Calculated properties

r2SCAN gives trigonal Ge1 Ir1 O6 Sr1 in P312, trigonal a V/N of 13.4 A^3/atom. r2SCAN gives triclinic Ba1 Cs1 F22 H6 N1 Si2 in P1, triclinic a V/N of 13.8 A^3/atom. r2SCAN+rVV10 gives monoclinic Ag4 As3 Zr1 in P2_1/m, monoclinic a V/N of 18.4 A^3/atom. r2SCAN+U gives orthorhombic In1 Ir1 O5 Ti1 in Pnma, orthorhombic a V/N of 11.2 A^3/atom. r2SCAN+U predicts that monoclinic Co2 Li2 Na2 Ni1 O11 W2 in C2, monoclinic has a V/N of 13.5 A^3/atom. r2SCAN gives tetragonal Al4 Fe3 V1 in I4/mmm, tetragonal a V/N of 13.3 A^3/atom. r2SCAN gives cubic Mn3 Pd4 Sn1 in Im-3m, cubic a V/N of 15.7 A^3/atom. r2SCAN gives monoclinic Al3 N5 Ni1 Si1 in P2_1, monoclinic a V/N of 10.3 A^3/atom. r2SCAN+U predicts that tetragonal Cu2 Ge1 Mn1 O4 in I-4, tetragonal has a V/N of 12.3 A^3/atom. r2SCAN gives tetragonal Al2 In1 Mn1 in P4/nmm, tetragonal a V/N of 17.4 A^3/atom. r2SCAN gives monoclinic Bi2 Ca1 O6 Si1 in Cc, monoclinic a V/N of 14.4 A^3/atom. r2SCAN predicts that triclinic As1 O5 V1 in P1, triclinic has a V/N of 16.1 A^3/atom. As measured, As1 O5 V1 (P21/c) has a volume of 11.92 Å³/atom (298 K, diffraction). r2SCAN gives monoclinic Cu1 Ga1 O3 in P2_1/c, monoclinic a V/N of 9.5 A^3/atom. r2SCAN predicts that tetragonal Be17 Nb2 in I4/mcm, tetragonal has a V/N of 9.6 A^3/atom. r2SCAN+rVV10 predicts that tetragonal Bi1 V2 in I4/mmm, tetragonal has a V/N of 20.1 A^3/atom. r2SCAN+rVV10 gives monoclinic P7 Pt3 in P2_1/c, monoclinic a V/N of 15.6 A^3/atom. r2SCAN+rVV10 gives CdSn2As in P-3m1 a V/N of 30.4 A^3/atom. r2SCAN gives monoclinic C2 Ta5 Zr1 in C2/m, monoclinic a V/N of 15.5 A^3/atom. r2SCAN+rVV10 gives triclinic Bi5 Ge2 in P1, triclinic a V/N of 33.1 A^3/atom. r2SCAN gives orthorhombic Ag1 Bi1 F6 Tl1 in Cmmm, orthorhombic a V/N of 15.6 A^3/atom. r2SCAN gives trigonal C2 Hf2 N1 Ta1 in P3m1, trigonal a V/N of 11.8 A^3/atom. r2SCAN predicts that tetragonal Au3 Mn2 in I4/mmm, tetragonal has a V/N of 16.7 A^3/atom. r2SCAN+rVV10 predicts that Y2ZnSe4 in Pnma has a V/N of 27.0 A^3/atom. r2SCAN predicts that TaV2C2 in R-3m has a V/N of 11.0 A^3/atom.